Calculations on MgNa6Cl8 (Fm-3m) with diffusion Monte Carlo on cohesion (with LDA's fixed nodes, against r²SCAN) yield a DMC correction to the cohesive energy of 0.07 eV/atom.

With r2SCAN meta-GGA, we obtain for the (211) surface of CaCu3Pt4O12 (Im-3) (remark: perhaps lowered by a distortion) a surface energy γ of 1.55 J/m2.

With r²SCAN+DMFT at 600 K with a fixed double counting, paramagnetic, we obtain for NbTi5C3 (C2/m) (double counting: fixed, bands: r2scan, kelvin: 600) a band gap of the paramagnetic state from DMFT of 0.0 eV, a m*/m_DFT from DMFT of 1.14, an electronic specific heat coefficient γ per formula unit from dynamical mean-field theory of 15.5 mJ/(mol K²), a largest long-lived local moment of the paramagnet along a single axis from dynamical mean-field theory of 0.09 μB and a maximum root-mean-square z component of the instantaneous local moment in DMFT of 1.70 μB.

Calculations on GaZnCo (Pmmm) with r2SCAN meta-GGA yield an enthalpy of formation of -0.14 eV/atom.

With PBEsol+DMFT at 600 K with a fixed double counting, paramagnetic, we obtain for Ta2TiC3 (Immm) (double counting: fixed, bands: pbesol, kelvin: 600) a band gap of the paramagnetic state from DMFT of 0.0 eV, a m*/m_DFT from DMFT of 1.04, an electronic specific heat coefficient γ per formula unit from dynamical mean-field theory of 4.5 mJ/(mol K²), a largest long-lived local moment of the paramagnet along a single axis from dynamical mean-field theory of 0.05 μB and a maximum root-mean-square z component of the instantaneous local moment in DMFT of 1.51 μB.

With r2SCAN meta-GGA, we obtain for Cr2Mg3S6 (P-31c) a calculated min. direct gap of 1.88 eV.

With PBEsol+DMFT at 600 K with J = 0 eV, paramagnetic, we obtain for LiLa2MoO6 (P21/c) (j: 0.0, double counting: following, bands: pbesol, kelvin: 600) a band gap of the paramagnetic state from DMFT of 0.0 eV, a largest long-lived local moment of the paramagnet along a single axis from dynamical mean-field theory of 0.73 μB and a maximum root-mean-square z component of the instantaneous local moment in DMFT of 1.53 μB.

Calculations on the (211) FeLuB4 surface (Pbam) with r2SCAN meta-GGA yield a work function of 4.16 eV.

With AFQMC on cohesion (against r²SCAN), we obtain for Mg2WO5 (Cmcm) a cohesive energy correction ΔE_coh from AFQMC of -0.07 eV/atom.

Calculations on SnCdAg2Te4 (I-42m) with HSE06 hybrid DFT yield a calculated electronic band gap of 0.58 eV.

Calculations on ZrSnO4 (Cmmm) with r2SCAN meta-GGA yield a calculated density of 6.06 g/cc, a decomposition energy (negative if stable) of 41 meV per atom and an E_coh per atom of 6.15 eV/atom.

Calculations on GaHg2AgS4 (I-42m) with the RPA on a reaction (on r²SCAN's orbitals) yield a RPA reaction energy for release of solid S of 0.37 eV per S atom.

With r2SCAN meta-GGA, we obtain for the (0001) RhSc3O6 surface (R-3) a surface energy γ of 1.57 J/m2.

Calculations on MgBF5 (C2/c) with r²SCAN+rVV10 yield a shear modulus of 27 GPa and a modulus of elasticity of 66 GPa.

Calculations on PdHgTeO6 (P-31c) with r²SCAN+rVV10 yield a calculated density of 7.74 g/cc, a decomposition energy (negative if stable) of -25 meV per atom and an E_coh per atom of 3.55 eV/atom.

In experiments on LiI (Fm-3m), the bulk modulus is 16.83 GPa (Murnaghan equation fit, piston displacement). With r2SCAN meta-GGA, we obtain for LiI (Fm-3m) an incompressibility of 21 GPa.

Calculations on ZnCu2GeTeS3 (Cm) with r²SCAN+rVV10 yield a net magnetization of 0.00 μB/atom.

With r²SCAN+rVV10, we obtain for YAsS4 (P-1) an enthalpy of formation of -1.02 eV/atom.

Calculations on SiClF3 (P21) with r²SCAN+rVV10 yield a calculated electronic band gap of 7.12 eV.

Experimentally, MnN (theta-MnN, tetragonally distorted NaCl type, I4/mmm) has an ordered moment of 3.3 μB (for Mn, 300 K, neutron powder diffraction). With r2SCAN meta-GGA, we obtain for MnN (F-43m) a maximum local magnetic moment of 2.84 μB, a spontaneous magnetization of 0.00 T, an absolute DOS spin polarization at E_F of 0.00 % and an energy of the lowest non-ferromagnetic order relative to the ferromagnetic state of -151 meV per magnetic atom.

Calculations on Ca5B4TeO14 (P4/mnc) with r2SCAN meta-GGA yield a calculated density of 3.65 g/cc, a decomposition energy (negative if stable) of 40 meV per atom and an E_coh per atom of 5.98 eV/atom.

With r2SCAN meta-GGA, we obtain for the (310) surface of B5H9 (I4mm) a surface energy γ of 0.02 J/m2.

Calculations on Ba3Zr2S7 (I4/mmm) with r2SCAN meta-GGA yield an enthalpy of formation of -2.19 eV/atom.

Calculations on the (01-11) Fe5Si surface (P-3m1) with r2SCAN meta-GGA yield a surface energy γ of 2.42 J/m2.

Experiment gives ZnGeP2 (I-42d) a bulk modulus of 79 GPa (energy-dispersive x-ray diffraction in a diamond anvil cell) and a volume of 20.05 Å³/atom (diffraction). Calculations on chalcopyrite-type ZGP with AFQMC on the volume (with the RPA's size correction) yield an AFQMC bulk modulus of 88.9 GPa, a volume from auxiliary-field quantum Monte Carlo of 19.93 Å³/atom and a volume correction ΔV/V from AFQMC of 0.2 %.

With spin-polarised G₀W₀@HSE06 (with r²SCAN+U's spin-orbit coupling added), we obtain for CuCr2O4 (copper(II) chromite) (I41/amd) an energy separation between spin-up and spin-down conduction band minima from one-shot GW on HSE06 with spin-orbit interaction of 1.60 eV, a G0W0(HSE06) quasiparticle gap including SOC of 2.69 eV and an E(lowest empty d) − E_CBM (G₀W₀/HSE06 + SOC) of 0.00 eV.

With AFQMC on cohesion (with the RPA's size correction), we obtain for PtSr2O3 (Immm) an atomisation energy per atom calculated with AFQMC of 5.17 eV/atom and a correlation fraction of the cohesive energy (E_coh^corr/E_coh) of 42 %.

Calculations on In2Ag2Te3S (C2) with HSE06 hybrid DFT yield a calculated min. direct gap of 1.03 eV and a bandgap calculated with spin–orbit coupling (SOC) of 0.87 eV.

Calculations on GaTeCl (Pnnm) with derived from the Wannier-Mott model (on r²SCAN's masses and permittivity) and from G₀W₀@r²SCAN yield a ratio of the binding energy E_b of the lowest singlet exciton to the smallest direct G0W0 quasiparticle gap of 2.3 %.

With r2SCAN meta-GGA, we obtain for CoFe6Ge (R3m) a volume of 11.7 Å³/atom.

Calculations on Co2BiO6 (P-31m) with r²SCAN+U yield a net magnetization of 0.11 μB/atom.

With r2SCAN meta-GGA, we obtain for AlSc3N (Pm-3m) a volume of 17.1 Å³/atom.